In2GaAl3P5N [P31m] by SevenNet-0 (machine-learned potential) → volume 20.4 Å³/atom
ScAlN2 [R-3m] by MACE-MPA-0+D3(BJ) (machine-learned potential) → volume 9.7 Å³/atom
IrPd [P4/mmm] by PET-OMat-S (machine-learned potential) → volume 14.8 Å³/atom
vacancy-ordered double perovskite cesium hexachloroplatinate(IV) [Fm-3m] by MACE-MPA-0 (machine-learned potential) → volume 34.0 Å³/atom [measured: volume = 29.35 Å³/atom (diffraction)]
TiTaN2 [P-3m1] by PET-OMat-S (machine-learned potential) → volume 10.5 Å³/atom
tetragonal lanthanum scandium niobium oxide (LaScNb2O8) [I-4] by vdW-DF → volume 13.3 Å³/atom
monoclinic ordered CdSe0.2Te0.8 [Cm] by r2SCAN meta-GGA → volume 33.9 Å³/atom
In3GaTe4 [P-1] by DFT (PBEsol) → volume 28.1 Å³/atom
NaScF4 [R-3m] by DFT (PBE) → volume 12.7 Å³/atom [measured: NaScF4 (P31): volume = 12.50 Å³/atom (293 K, diffraction)]
cubic ordered Zn2Sn0.5Si0.5O4 [F-43m] by MACE-MPA-0+D3(BJ) (machine-learned potential) → volume 10.9 Å³/atom
CdI2-type platinum(IV) selenide by DFT-LDA → volume 19.2 Å³/atom [measured: volume = 20.18 Å³/atom (diffraction)]
Nb6C2N [P312] by PET-MAD-S 1.6 (machine-learned potential) → volume 14.0 Å³/atom
monoclinic ordered InGa0.5Al0.5O3 [Cm] by SevenNet-0 (machine-learned potential) → volume 11.7 Å³/atom
In2GaAlN4 [I-4] by DFT (PBE) → volume 13.4 Å³/atom
trigonal SnSTe [P3m1] by r2SCAN+D3(BJ) → volume 27.4 Å³/atom
CsGeI3 [R3m] by DFT-LDA → volume 39.4 Å³/atom [measured: volume = 42.79 Å³/atom (293 K, diffraction)]